Mn4FeRu3Ni4Ga4 (P-43m) by GGA-PBEsol => average volume per atom 12.2 A^3/atom
BiNbO4 (I41/a) by r²SCAN => average volume per atom 13.4 A^3/atom [measured: BiNbO4 (P-1): volume 13.55 Å³/atom (diffraction)]
Mg3Y3Rh2Zn (P-62m) by r²SCAN => average volume per atom 21.1 A^3/atom
YHf2Zr3N6 (C2/m) by GGA-PBEsol => average volume per atom 12.0 A^3/atom